DFT results

formula & space group & case & theory & remark & calculated electronic band gap [eV] & expt. \\
\hline
Al3 Ge2 Mn1 Y3 & P$\bar{6}$2m, hexagonal & (10$\bar{1}$0) surface, 17.9 Å film & HISS & not the ground state & 0.0 & - \\
Ba1 Ge3 Pd1 & - & (100) slab, about 9 Å thick & HSE06 hybrid DFT & - & 0.0 & - \\
Pt2 Sc1 Sr1 Zn1 & I$\bar{4}$m2, tetragonal & (1 0 0) surface, 6.3 Å film & HSE06 hybrid DFT & - & 0.0 & - \\
Ba2 Ca3 Sr2 & P$\bar{1}$, triclinic & (0 1 0) surface, 17.0 Å film & r2SCAN meta-GGA & - & 0.0 & - \\
Al1 Au1 Sc1 Zn1 & F$\bar{4}$3m, cubic & (1 1 0) surface, 11.4 Å film & HSE06 hybrid DFT & - & 0.0 & - \\
Cr2 Mn3 V1 & P4/mmm, tetragonal & (1 0 1) surface, 8.0 Å film & r2SCAN meta-GGA & - & 0.0 & - \\
Bi1 Sn4 Te5 & I4/m, tetragonal & (1 1 0) surface, 21.1 Å film & HSE06 hybrid DFT & - & 0.0 & - \\
Ag1 Sr8 & I4/mmm, tetragonal & (0 0 1) surface, 8.8 Å film & HISS & - & 0.0 & - \\
SrMgZn2F8 & Cmmm & - & r2SCAN+D3(BJ) & - & 5.5 & - \\
lanthanum monoxide & I$\bar{4}$3m, cubic & (0 0 1) surface, 11.1 Å film & r2SCAN meta-GGA & - & 0.0 & bulk LaO (NaCl type, Fm-3m): band gap = 0 eV (metallic, no gap) \\
SrAlSiH & P3m1 & (11-20) surface, 4.2 Å film & r2SCAN meta-GGA & - & 0.7 & bulk SrAlSiH (P3m1): optical gap = 0.63 eV (at an unstated temperature, by optical absorption) \\
LiVSi2O6 & C2/c & - & HISS & - & 4.7 & - \\
N2 Te3 Y4 & C2/m, monoclinic & - & HSE06 hybrid DFT & - & 1.6 & - \\
P8 Sc3 Y5 & R$\bar{3}$m, rhombohedral & - & N12-SX & - & 0.0 & - \\
Cd1 Mg1 Te5 Zn3 & Cm, monoclinic & (0 1 0) surface, 6.6 Å film & HISS+SOC & doubtful: the step to a band edge, which was taken from another method's bands, may not hold here & 2.6 & - \\
Ag1 Al1 & P4/mmm, tetragonal & (1 0 0) surface, 4.3 Å film & HSE06 hybrid DFT & - & 0.0 & - \\